Simulation summary

TM predicts that cubic La6In2N in Fm-3m, cubic has a volume of 29 Å3/atom.
r²SCAN+rVV10 gives C5FeO5 in C2/c (+1% biaxial strain in the (001) plane) a volume of 15 Å3/atom. When unstrained C5FeO5 (C2/c) is measured, the volume is 16.01 Å³/atom (diffraction).
OFR2 gives Ca2TaZrO6 in R3 a volume of 13 Å3/atom.
r²SCAN+D3(BJ) predicts that trigonal Sb4TeSe3Br4 in P3m1, trigonal has a volume of 31 Å3/atom.
r²SCAN+rVV10 gives rutile SnO2 in P4_2/mnm, tetragonal (uniaxial strain ε = +1.6% along [110]) a volume of 12 Å3/atom. Experimentally, unstrained SnO2 (P42/mnm) has a volume of 11.91 Å³/atom (diffraction).
r²SCAN predicts that tetragonal Li10Zn4O9 in P4_2/nmc, tetragonal has a volume of 9 Å3/atom.
GGA-PBEsol predicts that rhombohedral Cd2Hg2SSe3 in R3m, rhombohedral has a volume of 28 Å3/atom.
r²SCAN gives TiNb3C3 in R3m a volume of 12 Å3/atom.